{"formula": "TiBi2CaO6", "sg": "R3", "xc": "r2SCAN+D3(BJ)-ATM", "mean atomic volume [A^3/atom]": 13.9}
{"formula": "Bi2BaS4", "sg": "R-3m", "xc": "LDA", "conduction-band effective mass [mₑ]": 0.27}
{"formula": "Ti2CO", "sg": "P-3m1", "xc": "SevenNet-0 (machine-learned potential)", "G_VRH [GPa]": 77.56, "Hill Young's modulus EH [GPa]": 206.6, "C11 [GPa]": 293.2, "C12 [GPa]": 146.5, "C13 [GPa]": 162.1, "C33 [GPa]": 323.2}
{"formula": "Al3B2N5", "sg": "R3m", "xc": "r2SCAN+rVV10", "theoretical bandgap energy [eV]": 3.61}
{"formula": "ordered Mg0.25Zn0.75S", "sg": "Pm", "experiment": "Mg0.25Zn0.75S (alloy, P63mc): band gap 3.95 eV (film, 300 K, optical transmission)", "xc": "r2SCAN", "theoretical bandgap energy [eV]": 2.95}
{"formula": "RhCaN", "sg": "P4/mmm", "xc": "r2SCAN+D3(BJ)-ATM+SOC", "mean atomic volume [A^3/atom]": 15.9}
{"formula": "Ga7P2Bi4Sb", "sg": "R3m", "xc": "r2SCAN", "formation enthalpy [eV atom⁻¹]": -0.10}
{"formula": "V6IrCo", "sg": "Pm-3", "xc": "PBEsol", "near-Fermi-level density of states (DOS, window half-width ≈ 0.2 eV) [states/eV per atom]": 0.785}
{"formula": "HgHBr", "sg": "P1", "xc": "HSE06+D3(BJ)", "remark": "without LO-TO splitting", "top zone-centre optical mode [cm-1]": 4334}
{"formula": "2H-TaS2", "sg": "P63/mmc", "case": "+3% biaxial strain in the (0001) plane", "xc": "LDA", "near-Fermi-level density of states (DOS, window half-width ≈ 0.2 eV) [states/eV per atom]": 0.865, "E_strain [meV atom⁻¹]": 26.28, "average in-plane normal stress (+ tensile, − compressive) [GPa]": 7.668}
{"formula": "Mg2Cd5Te7", "sg": "R3m", "xc": "HISS", "theoretical Eg^dir [eV]": 2.169}
{"formula": "γ-InSe", "sg": "R3m", "case": "-3% uniaxial strain along [1-100]", "experiment": "unstrained InSe (gamma polytype, rhombohedral, R3m): a = 4.002, c = 24.961 Å (X-ray diffraction); unstrained InSe (rhombohedral, R3m): density 5.59 g/cm³", "xc": "HSE06+D3", "unit-cell parameter c [Å]": 25.90, "density [g/cm³]": 5.424, "nearest-neighbor distance averaged over all atoms [Å]": 2.620, "shortest Se–neighbor distance in the first coordination shell [Å]": 2.620, "longest center-to-vertex distance in the Se coordination polyhedron [Å]": 2.635, "avg. transverse strain εT [%]": 0.735}
{"formula": "SnBa2F6", "sg": "Immm", "xc": "MS0", "conduction-band effective mass [mₑ]": 0.98}
{"formula": "Al2SeSCl2", "sg": "P-1", "xc": "HSE06+BSE", "ground-state direct-exciton binding energy [eV]": 0.813, "real part of the complex refractive index at 589 nm with excitonic effects": 2.066}
{"formula": "CaAl2SiSn", "sg": "P3m1", "xc": "HSE06", "near-Fermi-level density of states (DOS, window half-width ≈ 0.2 eV) [states/eV per atom]": 0.125}
{"formula": "tetragonal zircon VBiO4", "sg": "I41/amd", "case": "+1.6% biaxial strain in the (001) plane", "xc": "r2SCAN", "strain perpendicular to the (001) plane [%]": -0.957}
{"formula": "AlMgNS", "sg": "P4/mmm", "xc": "TASK", "hole effective mass mh* harmonically averaged over directions [mₑ]": 0.468}
{"formula": "GaBiSeTe2", "sg": "R-3m", "xc": "r2SCAN+rVV10", "formation enthalpy [eV atom⁻¹]": -0.29}
{"formula": "TaHf2N2", "sg": "R3m", "xc": "r2SCAN", "bulk resistivity × MFP, c direction [10⁻¹⁶ Ω m²]": 21.72}
{"formula": "AcRbS2", "sg": "P63/mmc", "xc": "optB86b-vdW", "theoretical Eg^dir [eV]": 2.865}
{"formula": "SiCN2", "sg": "Pmn21", "xc": "PBEsol", "B0 [GPa]": 203}
{"formula": "CdZn4SeTe4", "sg": "R3m", "xc": "r2SCANh", "mean atomic volume [A^3/atom]": 28.6}
{"formula": "AlAg", "sg": "P2/m", "xc": "LDA (VWN)", "theoretical bandgap energy [eV]": 0.00}
{"formula": "Li4Ba3SrP4", "sg": "C2/m", "xc": "PBEsol", "formation enthalpy [eV atom⁻¹]": -0.96}
{"formula": "CrV2Nb3", "sg": "Cmmm", "case": "+2.4% biaxial strain in the (001) plane", "xc": "PET-MAD-S 1.6 (machine-learned potential)", "lowest optical phonon frequency at Γ (imaginary shown as negative) [cm-1]": 119.7}
{"formula": "Ag2SrBaS2Se", "sg": "Cm", "case": "at 1 GPa", "xc": "PBEsol", "remark": "doubtful", "low-frequency dielectric constant": 13.2}
{"formula": "InGa3NP2As", "sg": "Pmm2", "case": "+3% biaxial strain in the (001) plane, other dimensions held", "xc": "PBEsol", "E_strain [meV atom⁻¹]": 20.11, "average in-plane normal stress (+ tensile, − compressive) [GPa]": 5.187}
{"formula": "CSe", "sg": "Pnma", "xc": "HSE06+D3", "theoretical bandgap energy [eV]": 4.20}
{"formula": "Al2BPAs2", "sg": "P3m1", "case": "+1% biaxial strain in the (0001) plane, other dimensions held", "xc": "rSCAN", "theoretical bandgap energy [eV]": 0.55}
{"formula": "A15 Nb3Ge", "sg": "Pm-3n", "case": "+3% uniaxial strain along [001]", "experiment": "unstrained Nb3Ge (β-W type, Pm-3n): density 8.47 g/cm³ (X-ray density)", "xc": "r2SCAN", "density [g/cm³]": 8.470, "nearest-neighbor distance averaged over all atoms [Å]": 2.612, "shortest Nb–neighbor distance in the first coordination shell [Å]": 2.464, "longest center-to-vertex distance in the Nb coordination polyhedron [Å]": 3.240, "avg. transverse strain εT [%]": -0.971}
{"formula": "BiInRb2I6", "sg": "R-3", "xc": "PBEsol", "length of lattice vector a [Å]": 8.765, "unit-cell parameter c [Å]": 20.91, "density [g/cm³]": 4.497, "nearest-neighbor distance averaged over all atoms [Å]": 3.213, "shortest Rb–neighbor distance in the first coordination shell [Å]": 3.694, "longest center-to-vertex distance in the Rb coordination polyhedron [Å]": 3.836}
{"formula": "CsCl-type FeCo", "case": "-1.2% biaxial strain in the (110) plane", "xc": "MACE-MPA-0 (machine-learned potential)", "lowest optical phonon frequency at Γ (imaginary shown as negative) [cm-1]": 219.9}